Calculated properties

With r2SCAN, Reuss's bound at 300 K, we obtain for NaN3 (No. 166) a Reuss bulk modulus KR at 300 K (r2SCAN) of 21.8 GPa. Measurements on NaN3 (C2/m) find a bulk modulus of 17.56 GPa (equation of state).

With r2SCAN, Reuss's bound at 300 K, we obtain for LaTaO4 (C2/c) a Reuss bulk modulus KR at 300 K (r2SCAN) of 120.3 GPa.

With r2SCAN, Reuss's bound at 300 K, we obtain for Al2WN4 (No. 122) a Reuss bulk modulus KR at 300 K (r2SCAN) of 188.0 GPa.

Calculations on ThOs2P2 (No. 62) with r2SCAN, Reuss's bound at 300 K yield a Reuss bulk modulus KR at 300 K (r2SCAN) of 214.1 GPa.

With r2SCAN, Reuss's bound at 300 K, we obtain for Sc2InS4 (No. 12) a Reuss bulk modulus KR at 300 K (r2SCAN) of 30.1 GPa.

Calculations on NiS2 (No. 227) with r2SCAN+rVV10, Reuss's bound at 300 K yield a Reuss bulk modulus KR at 300 K (r2SCAN) of 63.8 GPa. Experimentally, NiS2 (vaesite, Pa-3) has a bulk modulus of 109 GPa (linear P-V fit to 4 GPa, static compression).

Calculations on Sc3Ni2Os4 (I41/amd) with r2SCAN, Reuss's bound at 300 K yield a Reuss bulk modulus KR at 300 K (r2SCAN) of 203.6 GPa.

With r2SCAN, Reuss's bound at 300 K, we obtain for alpha-Al2O3 (No. 167) a Reuss bulk modulus KR at 300 K (r2SCAN) of 246.8 GPa. Experiment gives it a bulk modulus of 254 GPa (corundum, adiabatic).

With r2SCAN, Reuss's bound at 300 K, we obtain for NaLiN2 (Pnma) a Reuss bulk modulus KR at 300 K (r2SCAN) of 43.4 GPa.

With r2SCAN, Reuss's bound at 300 K, we obtain for DyMg2Zn (F-43m) a Reuss bulk modulus KR at 300 K (r2SCAN) of 49.5 GPa.

With r2SCAN, Reuss's bound at 300 K, we obtain for BeTe (No. 216) a Reuss bulk modulus KR at 300 K (r2SCAN) of 57.0 GPa. When it is measured, the bulk modulus is 66.8 GPa (zinc blende (B3), powder, 300 K).

Calculations on Sc6Fe16Ga7Ge (No. 225) with r2SCAN, Reuss's bound at 300 K yield a Reuss bulk modulus KR at 300 K (r2SCAN) of 107.5 GPa.

Calculations on Y2RuB6 (Pbam) with r2SCAN, Reuss's bound at 300 K yield a Reuss bulk modulus KR at 300 K (r2SCAN) of 197.6 GPa.

With r2SCAN, Reuss's bound at 300 K, we obtain for Y3AlO6 (No. 36) a Reuss bulk modulus KR at 300 K (r2SCAN) of 144.3 GPa.

With r2SCAN, Reuss's bound at 300 K, we obtain for Sr4Re6O19 (I23) a Reuss bulk modulus KR at 300 K (r2SCAN) of 126.2 GPa.

With r2SCAN, Reuss's bound at 300 K, we obtain for orthorhombic CaZrO3 (No. 62) a Reuss bulk modulus KR at 300 K (r2SCAN) of 157.0 GPa. Experiment gives it a bulk modulus of 154 GPa (GdFeO3-type perovskite, isothermal, from high-pressure compression).

With r2SCAN, Reuss's bound at 300 K, we obtain for SrNiAl2 (No. 63) a Reuss bulk modulus KR at 300 K (r2SCAN) of 54.7 GPa.

With r2SCAN, Reuss's bound at 300 K, we obtain for BaBO3 (No. 62) a Reuss bulk modulus KR at 300 K (r2SCAN) of 50.3 GPa.

Calculations on La3Tm (No. 221) with r2SCAN, Reuss's bound at 300 K yield a Reuss bulk modulus KR at 300 K (r2SCAN) of 27.7 GPa.

With r2SCAN, Reuss's bound at 300 K, we obtain for Cs2NaIrF6 (No. 225) a Reuss bulk modulus KR at 300 K (r2SCAN) of 37.7 GPa.

With r2SCAN, Reuss's bound at 300 K, we obtain for TmZr2 (No. 191) a Reuss bulk modulus KR at 300 K (r2SCAN) of 74.5 GPa.

Calculations on ScSbO4 (No. 65) with r2SCAN, Reuss's bound at 300 K yield a Reuss bulk modulus KR at 300 K (r2SCAN) of 179.8 GPa.

With r2SCAN, Reuss's bound at 300 K, we obtain for AlSbO4 (No. 13) a Reuss bulk modulus KR at 300 K (r2SCAN) of 212.6 GPa.

Calculations on CaB2C14 (No. 42) with r2SCAN, Reuss's bound at 300 K yield a Reuss bulk modulus KR at 300 K (r2SCAN) of 32.9 GPa.